Simulation summary

formula; symmetry; case; functional; remark; ω_max(Γ) [1/cm]; measured
Mo1 Nb1 S4; P6̄m2, No. 187; -; rev-vdW-DF2; without LO-TO splitting; 443; -
Fe1 I1 P1; Pmn2₁, No. 31; +2% [010] uniaxial strain, lateral dimensions fixed; revPBE; without LO-TO splitting; 386; -
ordered Ge₀.₇₅Sn₀.₂₅; P2/m, No. 10; -; DFT-PBE; without LO-TO splitting; 262; -
NiSi2; Fm-3m; -; GFN1-xTB (tight binding); without LO-TO splitting; 185; -
Ta2Nb2TiC5; Cm; -; PET-OMAD-S (machine-learned potential); without LO-TO splitting; 685; -
Fe2 Mn1; P3̄m1, No. 164; -1.5% equibiaxial strain in (0001); MEAM (force field); without LO-TO splitting; 225; -
Co4 Ge1 Mn2 Sb1; R3̄m, No. 166; -; PET-OMat-S (machine-learned potential); without LO-TO splitting; 253; -
ordered Si₀.₆₂₅Ge₀.₃₇₅; P4̄3m, No. 215; under 0.5 GPa pressure; Tersoff (force field); without LO-TO splitting; 501; -
titanium monocarbide; Fm3̄m, No. 225; at the lattice parameters of HfC; DFT-PBE; without LO-TO splitting; 294; -
ordered Sn₀.₅Ge₀.₅Se; R3̄m, No. 166; +3.6% [112̄0] uniaxial strain, lateral dimensions fixed; DFT-PBEsol; without LO-TO splitting; 150; -
Hf1 Nb1 O4; P4̄m2, No. 115; -; PET-OMat-S (machine-learned potential); without LO-TO splitting; 626; -
SnSe; -; sheet; DFT-r2SCAN; "doubtful: it relaxed to a cell whose proportions differ from the given one's by over 8%; without LO-TO splitting"; 205; -
ordered Sn₀.₅Ge₀.₅O₂; Cmmm, No. 65; uniaxially strained by +4.5% along [100]; DFT-PBEsol; without LO-TO splitting; 748; -
cubic cesium lead tribromide; Pm3̄m, No. 221; uniaxially strained by -3% along [110]; DFT-r2SCAN; without LO-TO splitting; 100; -
B1 In1 P2; R3m, No. 160; -; PET-OMat-S (machine-learned potential); without LO-TO splitting; 703; -
ordered In₀.₂Ga₀.₄Al₀.₄N; R3m, No. 160; -; DFT-PBEsol; without LO-TO splitting; 804; -
RbAgF3; Pm-3m; -; DFT-PBEsol; without LO-TO splitting; 436; RbAgF3 (tetragonal distorted perovskite, I4/mcm): highest zone-centre phonon = 477 cm⁻¹ (powder, 300 K, Raman)
Cu2GaScO4; P-3m1; -; DFT-PBEsol; without LO-TO splitting; 744; -
cadmium silicon diarsenide; I4̄2d, No. 122; at the lattice parameters of ZnSiAs₂; DFT-PBEsol; without LO-TO splitting; 436; -
C1 N1 Nb1 Ta1; P6̄, No. 174; -; MACE-MPA-0 (machine-learned potential); without LO-TO splitting; 552; -
Ca1 Lu2 S4; Fd3̄m, No. 227; -; DFT-PBE; without LO-TO splitting; 327; -
Cs1 Ga1 O1 Te1; Pmm2, No. 25; -; MACE-MPA-0 (machine-learned potential); without LO-TO splitting; 368; -
ordered Mg₀.₅Zn₀.₅Cl₂; C2/m, No. 12; +1.6% equibiaxial strain in (100); PBE+D3(BJ); without LO-TO splitting; 312; -
ordered In₀.₅Al₀.₅P; P4̄m2, No. 115; uniaxially strained by +0.5% along [001]; DFT-PBEsol; without LO-TO splitting; 411; -